At the HSE level, barium orthotellurate (Ba3TeO6) in R-3, no. 148 shows a calculated energy band gap of 4.42 eV. At the derived from HSE06, and from the study of doping limits (r2SCAN+rVV10, against HSE06's band edges) level, Mg5InAl9Te20 in I-4 shows a separation of the n-type and p-type Fermi-level pinning energies of 0.31 eV. According to r2SCAN+rVV10, a (01-12) slab of Al4GaN5 in R3m, no. 160 (remark: may be polar) has an E_surf of 3.28 J/m2. At the r²SCAN level, a (0001) slab of Zr12PtC8Bi8 in R-3m, no. 166 shows an E_vac − EF of 4.20 eV. At the r²SCAN level, In3Ni in P4/nmm, no. 129 shows a shear elastic modulus of 22 GPa and a tensile modulus of 59 GPa. At the r²SCAN level, MgCaSrTeO6 in Pc, no. 7 shows a net spin moment of 0.00 μB/atom. According to r²SCAN, V16InMg30CuO72 in P3, no. 143 has a volume per atom of 10.0 Å³/atom. At the the study of doping limits (r2SCAN+rVV10, against HSE06's band edges) level, AuRb5Se2 in I4/mcm, no. 140 shows a p-type dopability limit above the valence band edge of 0.16 eV and an n-type doping limit below the conduction band minimum of 0.21 eV. According to r²SCAN, TcCd7Ag16Si8Te8Se24 in Cm, no. 8 has a formation enthalpy of -0.34 eV/atom. Experiment gives SrWO4 (I41/a) a formation enthalpy of -1639 kJ/mol (298 K, Barin's thermochemical tables). At the HSE level, scheelite strontium tungstate in I41/a, no. 88 shows a formation enthalpy of -2.69 eV/atom. According to the study of doping limits (r2SCAN, against HSE06's band edges), rhombohedral Sn2K2O3 has a p-type dopability limit above the valence band edge of -0.70 eV. According to derived from a search for surface states (r2SCAN), Sr2AlPO8H4 in I-4, no. 82 has a semilocal Eg(surface)/Eg(bulk) of 85 %. According to r2SCAN+rVV10, W4V5Bi4TlO32 in P1, no. 1 has a density of 7.24 g cm⁻³, a ΔE vs. competing phases of 38 meV/atom and an energy of cohesion of 5.67 eV/atom. According to HSEsol, GaInTeO6 in P321, no. 150 has a volume per atom of 10.9 Å³/atom. At the r²SCAN level, TaUC2 in P63/mmc, no. 194 shows a net spin moment of 0.00 μB/atom. According to r²SCAN, InHfIr2 in I4/mmm, no. 139 has a density of 16.70 g cm⁻³, a ΔE vs. competing phases of -12 meV/atom, an energy of cohesion of 6.51 eV/atom and a N(EF) of 0.21 per eV per atom. At the r2SCAN+rVV10 level, CsRhTe2 in R-3m shows a formation enthalpy of -0.72 eV/atom. At the r²SCAN level, Cs3BS3 in P21/c, no. 14 shows a formation enthalpy of -1.25 eV/atom. According to r2SCAN+rVV10, Rh40CsTe8 in P4/mmm, no. 123 has a density of 9.26 g cm⁻³, a ΔE vs. competing phases of 71 meV/atom, an energy of cohesion of 5.27 eV/atom and a N(EF) of 1.22 per eV per atom. According to r²SCAN, strontium scandate (SrSc2O4) in Cmcm, no. 63 has a formation enthalpy of -3.62 eV/atom. According to r²SCAN, K3GaV2O8 in C2 has a density of 3.11 g cm⁻³, a ΔE vs. competing phases of 31 meV/atom and an energy of cohesion of 5.08 eV/atom. According to HSE06+D3, ReMo17S36 in P-6m2, no. 187 has a density of 5.50 g cm⁻³ and a ΔE vs. competing phases of 20 meV/atom. At the derived from HSE06, and from the study of self-trapping (r2SCAN, with the carrier's self-interaction removed), with any spin-orbit correction level, Sn2MgF9 in P-1, no. 2 shows a calculated conduction band minimum relative to the small hole polaron level, with any spin-orbit correction to Eg of 1.73 eV. At the r²SCAN level, SnCa3Te5 in I-4m2, no. 119 shows a density of 4.52 g cm⁻³, a ΔE vs. competing phases of 93 meV/atom and an energy of cohesion of 3.56 eV/atom.